Computed values

We ran AM05 on rhombohedral TaAlK4Cl12 [R-3m, No. 166] (+1.6% isotropic strain within the (10-10) plane) (remark: doubtful) and found that its conduction-band effective mass is 1.69 m0.

We ran SevenNet-0 (machine-learned potential) on monoclinic TiTa5C6 [C2/m, No. 12] (-2.4% isotropic strain within the (001) plane) and found that its V/N is 10.8 Å³/atom.

When orthorhombic Ta2O5 [Cmmm, No. 65] (-1% isotropic strain within the (100) plane) is calculated with optB88-vdW, the computed energy band gap is 2.21 eV. Measurements on unstrained Ta2O5 (Amm2) find a band gap of 4.0 eV (powder, diffuse reflectance).

We ran DFT-LDA on rhombohedral ZnPbSeTe [R3m, No. 160] and found that its conduction-band effective mass is 0.40 m0.

When Li2PbZrSe4 [Pmm2] is calculated with GGA-PBEsol (remark: doubtful: the gap is so narrow that the bands may be inverted), the mh* (harmonic average over directions) is 0.460 m0.

When HfNbTi2O8 [Cmmm] is calculated with CHGNet 0.3.0 (machine-learned potential), the incompressibility is 181 GPa.

When tetragonal TiZr2HfO8 [P-4m2, No. 115] (at a pressure of 4 GPa) is calculated with GGA-PBE, the unit cell dimension a is 3.546 angstrom, the unit cell dimension c is 10.41 angstrom, the crystal density is 6.811 g/cc, the average distance from each atom to its closest neighbor is 2.029 angstrom, the shortest Zr nearest-neighbour distance is 2.039 angstrom and the longest Zr–neighbour distance in the first coordination sphere is 2.049 angstrom.

When MnP-type PtSi (-2% isotropic strain within the (001) plane) is calculated with GGA-PBEsol, the unit cell dimension a is 5.473 angstrom, the unit-cell parameter b is 3.535 angstrom, the unit cell dimension c is 6.034 angstrom, the crystal density is 12.70 g/cc, the average distance from each atom to its closest neighbor is 2.412 angstrom and the shortest Pt nearest-neighbour distance is 2.412 angstrom. As measured, PtSi (Pnma) has a = 5.595, b = 3.603, c = 5.932 Å (diffraction, on the paper's own axes). As measured, unstrained PtSi (orthorhombic, Pnma) has a density of 12.4 g/cm³ (298 K).

We ran PET-OMAD-S (machine-learned potential) on rhombohedral HfSi5C6 [R3, No. 146] and found that its V/N is 11.1 Å³/atom.

When orthorhombic Ta3Ti2HfN6 [Pmm2, No. 25] (-1.5% [001] uniaxial strain) is calculated with PW91, the DOS within ~0.4 eV of EF is 0.416 states/eV per atom.

When monoclinic CdZn3Mg2O6 [Cm, No. 8] (+3% [010] uniaxial strain) is calculated with HSE06@PBE, the computed lowest direct bandgap is 2.900 eV.

We ran GGA-PBEsol on SnSi2CGe2 [P3m1] (-1% biaxial strain in the (0001) plane) and found that its elastic strain energy is 2.650 meV per atom and its average in-plane stress (tensile positive) is -2.229 GPa.

We ran PET-OMAD-S (machine-learned potential) on orthorhombic Sn8AuPd [C222, No. 21] (+3.38% [001]/[100] shear strain) and found that its elastic strain energy is 3.066 meV per atom and its shear component of the stress tensor is 1.198 GPa.

We ran WC on orthorhombic CuAuCsCl3 [Ama2, No. 40] (uniaxial ε_[100] = +1.6%, ε⊥ = 0) and found that its computed energy band gap is 1.23 eV.

When monoclinic VNiPb2O6 [C2/m, No. 12] is calculated with PBE+U, the unit cell dimension a is 9.603 angstrom, the unit-cell parameter b is 5.555 angstrom, the unit cell dimension c is 5.596 angstrom and the β (conventional cell) is 125.3 deg.

When trigonal GaInAs2 [P3m1, No. 156] (+0.75% isotropic strain within the (11-20) plane) is calculated with PET-OMat-S+D3(BJ) (machine-learned potential), the V/N is 26.0 Å³/atom.

We ran GGA-PBE on Be2Mn [P63/mmc] (+0.8% biaxial strain in the (0001) plane) and found that its V/N is 8.5 Å³/atom.

When tetragonal SnO2 [I4/m, No. 87] is calculated with GGA-PBEsol, the unit cell dimension a is 10.69 angstrom, the unit cell dimension c is 3.202 angstrom, the crystal density is 5.474 g/cc and the average distance from each atom to its closest neighbor is 2.064 angstrom. In the lab, SnO2 (P42/mnm) shows a density of 6.95 g/cm³ (298 K).

When tetragonal NiPtRu2 [P4/mmm, No. 123] is calculated with r2SCAN meta-GGA, the DOS within ~0.2 eV of EF is 1.556 states/eV per atom and the avg. Fermi velocity vF is 3.158 10⁵ m/s.

We ran GGA-PBEsol on trigonal GaInN2 [P3m1, No. 156] and found that its V/N is 13.4 Å³/atom.

When AgCuAl3 [R3m] is calculated with MACE-MPA-0 (machine-learned potential), the second-order elastic constant C44 is 32.32 GPa, the ν_VRH is 0.351, the polycrystalline P-wave velocity is 4.859 km/s, the vt (polycrystal) is 2.327 km/s and the Debye temperature from elastic constants is 310.9 K.

When CdHgS2 [Cm] is calculated with GGA-PBEsol, the isotropic shear modulus μ (Hill approximation) is 16.71 GPa, the VRH-averaged elastic modulus E is 45.93 GPa, the ν_VRH is 0.374, the polycrystalline P-wave velocity is 3.645 km/s, the vt (polycrystal) is 1.635 km/s and the Debye temperature from elastic constants is 187.7 K.

We ran GGA-PBE on orthorhombic H3AlS3 [P212121, No. 19] and found that its enthalpy of formation is -0.43 eV/atom.

We ran DFT-LDA on Ni [Im-3m] (at 5 GPa) and found that its V/N is 9.9 Å³/atom. In experiments on Ni (Fm-3m) at ambient pressure, the volume is 10.94 Å³/atom (diffraction).